{"formula": "KNiRhCl6", "sg": "P312", "xc": "GGA-PBEsol", "calculated width of the largest electronic gap close to E_F [eV]": 1.228, "calculated energy gap between occupied and unoccupied states [eV]": 1.228}
{"formula": "ilmenite-type ZnSiO3", "sg": "R-3", "case": "Sn substituting for Si, 25% Sn", "xc": "GGA-PBEsol", "calculated width of the largest electronic gap close to E_F [eV]": 3.000, "calculated energy gap between occupied and unoccupied states [eV]": 3.000}
{"formula": "RaB2SnO6", "sg": "R-3", "xc": "DD-r²SCANH", "calculated width of the largest electronic gap close to E_F [eV]": 7.399, "calculated energy gap between occupied and unoccupied states [eV]": 7.399}
{"formula": "Si3Ge2Sn", "sg": "P1", "xc": "HSE06", "calculated width of the largest electronic gap close to E_F [eV]": 0.464, "calculated energy gap between occupied and unoccupied states [eV]": 0.464}
{"formula": "AgRhF4", "sg": "C2/c", "xc": "LDA", "calculated width of the largest electronic gap close to E_F [eV]": 0.973, "calculated energy gap between occupied and unoccupied states [eV]": 0.973}
{"formula": "trirutile MgTa2O6", "xc": "HSE06", "calculated width of the largest electronic gap close to E_F [eV]": 4.456, "calculated energy gap between occupied and unoccupied states [eV]": 4.456, "expt.": "optical gap = 4.28 eV (at an unstated temperature, from the absorption edge in transmission, on a single crystal)"}
{"formula": "GaAl5As3Sb3", "sg": "P3m1", "xc": "HSE06", "calculated width of the largest electronic gap close to E_F [eV]": 0.739, "calculated energy gap between occupied and unoccupied states [eV]": 0.739}
{"formula": "Cu2MnSiS4", "sg": "I-42m", "xc": "DSH", "calculated width of the largest electronic gap close to E_F [eV]": 3.211, "calculated energy gap between occupied and unoccupied states [eV]": 3.211, "largest atomic spin magnetic moment [μ_B]": 4.576, "expt.": "Cu2MnSiS4 (Pmn21): ordered moment = 4.1 μB (for Mn, 2 K, neutron powder diffraction)"}